Simulation summary

At the MACE-MPA-0 (machine-learned potential) level, hexagonal MnTe (#194) (+0.5% biaxial strain in the (11-20) plane) shows a total energy per atom referenced to zero strain of 0.183 meV/atom and a mean in-plane stress (negative in compression) of 0.246 GPa. At the DFT-PBEsol level, orthorhombic TaMg₂ScO₆ (#25) shows an effective mass of electrons of 0.49 m₀. According to DFT (LDA), rhombohedral ordered Sn₀.₃₇₅Si₀.₆₂₅ (#160) has an E_f of 0.1 eV atom⁻¹. At the DFT-PBE level, Sb (Pm-3m) shows a mean atomic volume of 30 Å^3/atom. As measured, it has a volume of 31.55 Å³/atom (diffraction). According to PET-OMat-S (machine-learned potential), a sheet of WMoS4 (+3% uniaxial strain in its plane, at right angles to a shortest lattice vector) (remark: without LO-TO splitting) has a maximum zone-center phonon frequency (no LO-TO splitting) of 441 cm⁻¹. At the DFT (r2SCAN) level, C15 Pt₂Na shows a wavenumber of the lowest-lying optical phonon at the Brillouin zone centre (negative if imaginary) of 76.36 cm⁻¹. According to DFT (LDA), orthorhombic Al₇PAs₆ (#44) has a computed energy gap of 1.3 eV. At the PW91 level, tetragonal WMgSr₂O₆ (#124) (remark: doubtful: it includes the strain energy of another functional's geometry) shows an E_f of -2.7 eV atom⁻¹. According to GFN1-xTB (tight binding), rhombohedral Ti₈C₅ (#166) (-3.6% biaxial strain in the (0001) plane) has a total energy per atom referenced to zero strain of 36.14 meV/atom and a mean in-plane stress (negative in compression) of -14.74 GPa. According to PET-MAD-S 1.6 (machine-learned potential), In3AlSb3As (Pmmm) has a wavenumber of the lowest-lying optical phonon at the Brillouin zone centre (negative if imaginary) of 31.45 cm⁻¹. According to DFT-PBE, hexagonal InLiO₂ (#187) (at 4 GPa, started as P-6m2) has an a of 3.682 Å, a length of lattice vector c of 4.198 Å, a ρ_calc of 5.181 g/cc, a mean nearest-neighbor separation of 2.099 Å and a min. NN distance for In of 2.099 Å. At the PET-OMat-S (machine-learned potential) level, tetragonal Ni₆PtPd (#123) shows an isotropic shear modulus μ (Hill approximation) of 84.52 GPa, a Young's modulus (Voigt–Reuss–Hill average) of 221.8 GPa, an elastic stiffness coefficient c11 of 270.2 GPa, an elastic stiffness coefficient c12 of 159.6 GPa, an elastic stiffness coefficient c13 of 160.4 GPa and an elastic stiffness coefficient c33 of 267.9 GPa.